gamma-InSe was studied in B3LYP (remark: it relaxed far from the starting structure), where its theoretical bandgap energy equals 2.09 eV. Experiment gives it a band gap of 1.26 eV (γ, single crystal, 300 K, direct).
AgPd(IO<sub>3</sub>)<sub>3</sub> [No. 2] (geometry: r2SCAN) was studied in evGW0, where its theoretical bandgap energy equals 3.95 eV.
Within an optimally tuned hybrid with spin-orbit coupling, monoclinic Ga<sub>2</sub>Se<sub>3</sub> (geometry: r2SCAN) is found to have a theoretical bandgap energy of 2.49 eV. In experiments on Ga2Se3 (Cc), the band gap is 1.98 eV (β, 300 K, electrical).
Tl<sub>3</sub>VS<sub>4</sub> [No. 217] (r2SCAN+rVV10 optimized structure) was studied in r2SCAN0, where its theoretical bandgap energy equals 3.61 eV. In the lab, Tl3VS4 (I-43m) shows an optical gap of 1.8 eV (optical transmittance edge).
SnGeS<sub>3</sub> [No. 14] was studied in hybrid DFT (HSE06), where its theoretical bandgap energy equals 2.50 eV. In the lab, it shows a band gap of 2.23 eV.
Within B3LYP, BaNiF<sub>4</sub> [No. 36] is found to have a theoretical bandgap energy of 5.90 eV.
Within PBE0, wurtzite-stannite Cu<sub>2</sub>CdGeS<sub>4</sub> [No. 31] is found to have a theoretical bandgap energy of 2.39 eV. Experiment gives Cu2CdGeS4 (Pmn21) a band gap of 2.05 eV (orthorhombic).
CsNbB<sub>2</sub>O<sub>6</sub> [No. 31] (geometry: r2SCAN) was studied in TASK, where its theoretical bandgap energy equals 4.39 eV.
NaCeP<sub>2</sub>Se<sub>6</sub> [No. 14] was studied in DFT (PBE), where its theoretical bandgap energy equals 0.29 eV.
Within B3LYP, chalcopyrite AgGaSe<sub>2</sub> [No. 122] (geometry: r2SCAN) is found to have a theoretical bandgap energy of 1.60 eV. Experimentally, it has a band gap of 1.8 eV (powder, optical band gap).
Within PBE0, Ca<sub>3</sub>Cr<sub>2</sub>Si<sub>3</sub>O<sub>12</sub> [No. 230] is found to have a theoretical bandgap energy of 6.19 eV.
Rb<sub>2</sub>CuVS<sub>4</sub> [No. 70] was studied in HSEsol, where its theoretical bandgap energy equals 2.34 eV.